BEEF-vdW run on Co2Si (space group Pnma) finished: volume = 10.8 Å³/atom [observed: volume 10.89 Å³/atom (diffraction)]
r2SCAN run on MoBr3 (space group Pmmn) finished: volume = 31.4 Å³/atom [observed: volume 28.70 Å³/atom (298 K, diffraction)]
revPBE+D3 run on Cu3Au-type Cu3Pd finished: volume = 11.9 Å³/atom [observed: volume 12.56 Å³/atom (diffraction)]
LDA run on BaMnF4 (space group Cmc21) finished: volume = 14.7 Å³/atom [observed: volume 15.93 Å³/atom (245 K, diffraction)]